Simulation summary

half-Heusler HfPtGe, +2.4% uniaxial strain along [001], other dimensions held; r²SCAN (remark: doubtful); effective mass of electrons: 1.02 m_e
CaZn2P2 in P-3m1; DFT-LDA; effective mass of electrons: 0.31 m_e
ordered Sc0.75Al0.25N in I4/mmm, +1% biaxial strain in the (001) plane, other dimensions held; GGA-PBEsol; effective mass of electrons: 0.22 m_e
SnZnO2 in I-42d; AM05 (remark: doubtful: the gap is so narrow that the bands may be inverted); effective mass of electrons: 0.44 m_e
MgAl2O4 spinel, -4.5% biaxial strain in the (001) plane, other dimensions held; TPSS; effective mass of electrons: 0.39 m_e
Cu2ScGaO4 in R-3m, 1 + 1 superlattice; DFT-LDA; effective mass of electrons: 0.46 m_e
delafossite AgInO2 in R-3m, -0.5% biaxial strain in the (0001) plane; GGA-PBE (remark: doubtful: the gap is so narrow that the bands may be inverted); effective mass of electrons: 0.27 m_e
cubic BaF2 in Fm-3m, at 10 GPa; PBEsol+D3(BJ); effective mass of electrons: 0.47 m_e
zinc-blende CdSe; RPBE; effective mass of electrons: 0.06 m_e [experiment: CdSe (F-43m): electron mass 0.119 m_e (film, doped, 10.5 nm, 4.2 K, cyclotron resonance)]
MgZnSSe in P3m1, at 1.5 GPa; GGA-PBEsol; effective mass of electrons: 0.17 m_e
BAlP2 in P-4m2; AM05; effective mass of electrons: 0.35 m_e
CaF2 in Fm-3m; r²SCAN; effective mass of electrons: 0.56 m_e
α-B, -2.4% biaxial strain in the (10-10) plane, other dimensions held; r²SCAN (remark: doubtful); effective mass of electrons: 1.15 m_e [experiment: unstrained B (β-rhombohedral, R-3m): electron mass 4.5 m_e]
AgNO3 in R-3c; PBE+D3 (remark: doubtful); effective mass of electrons: 3.29 m_e
GaAlP2 in P-4m2, +2% biaxial strain in the (001) plane, other dimensions held; LDA+SOC; effective mass of electrons: 0.29 m_e
zinc-blende InP in F-43m; PW91; effective mass of electrons: 0.05 m_e [experiment: electron mass 0.08 m_e (zincblende, 298 K)]
ordered SrTe0.25S0.75 in Pm-3m; DFT-LDA; effective mass of electrons: 0.36 m_e
zinc-blende Si0.5Ge0.5 in F-43m; WC; effective mass of electrons: 0.26 m_e
orthorhombic BaCl2 in Pnma; SCAN; effective mass of electrons: 0.68 m_e
ZnSiN2 in R3m, -0.75% biaxial strain in the (0001) plane; vdW-DF; effective mass of electrons: 0.22 m_e
CsAu in Pm-3m, -1.2% biaxial strain in the (110) plane; GGA-PBEsol (remark: doubtful); effective mass of electrons: 0.21 m_e
zinc-blende CdTe, -0.5% biaxial strain in the (001) plane; GLLB-SC; effective mass of electrons: 0.09 m_e [experiment: unstrained CdTe (zincblende, F-43m): electron mass 0.11 m_e (300 K)]
GaB2N2P in I-4m2, +3.6% biaxial strain in the (001) plane, other dimensions held; DFT-LDA (remark: doubtful); effective mass of electrons: 0.42 m_e
alpha-NaCoO2, -0.5% biaxial strain in the (0001) plane; r²SCAN; effective mass of electrons: 1.19 m_e
HfSiC2 in R3m, +2% uniaxial strain along [0001]; PBE+SOC; effective mass of electrons: 0.62 m_e
fluorite CdF2 in Fm-3m, at 2.5 GPa; DFT-LDA; effective mass of electrons: 0.38 m_e [experiment: CdF2 (Fm-3m) at ambient pressure: electron mass 0.4 m_e]
ordered In0.5Ga0.5N in P-4m2; GGA-PBEsol (remark: doubtful: the gap is so narrow that the bands may be inverted); effective mass of electrons: 0.05 m_e
cubic BaSnO3, at 10 GPa; PW91; effective mass of electrons: 0.20 m_e [experiment: BaSnO3 (Pm-3m): electron mass 0.35 m_e (film, 9e+19 carriers per cm³, La-doped, heteroepitaxial on SrTiO3, IR spectroscopy)]
LiScS2 in R-3m; optB88-vdW; effective mass of electrons: 0.58 m_e
Ga3BP4 in P-43m; DFT-LDA (remark: doubtful); effective mass of electrons: 0.29 m_e
ScY2AlN4 in Cmmm; GGA-PBEsol; effective mass of electrons: 0.18 m_e
antifluorite Li2Se in Fm-3m, -1.6% uniaxial strain along [001]; GGA-PBE; effective mass of electrons: 0.38 m_e